Simulation summary

Formula, Space group, Method, Result, measured
open-framework Si (Si24), -, PBE, D_calc 2.113 g/cm³; average nearest-neighbour interatomic distance 2.356 Å; unit cell dimension a 3.857 Å; b-axis lattice constant 10.76 Å; lattice parameter c 12.76 Å; closest interatomic contact involving silicon 2.351 Å, "density 2.163 g/cm³ (Si24), a = 3.815, b = 10.684, c = 12.628 Å (single crystal, 100 K, single-crystal X-ray diffraction, on the paper's own axes)"
MnPtAgAl, F-43m, PBEsol, D_calc 10.76 g/cm³; average nearest-neighbour interatomic distance 2.682 Å; unit cell dimension a 6.194 Å; average distance from the Al site to its 8 nearest neighbors 2.682 Å, -
rutile MoO2, P42/mnm, PBEsol, D_calc 6.295 g/cm³; average nearest-neighbour interatomic distance 1.992 Å; unit cell dimension a 4.620 Å; lattice parameter c 3.162 Å; average distance from the Mo site to its 6 nearest neighbors 2.018 Å, "a = 4.847, c = 2.814 Å (diffraction); MoO2 (rutile-type): density 6.47 g/cm³"
SrMg2Bi2, P-3m1, PBEsol, D_calc 5.871 g/cm³; average nearest-neighbour interatomic distance 3.025 Å; unit cell dimension a 4.791 Å; lattice parameter c 7.886 Å; average distance from the Sr site to its 6 nearest neighbors 3.399 Å, -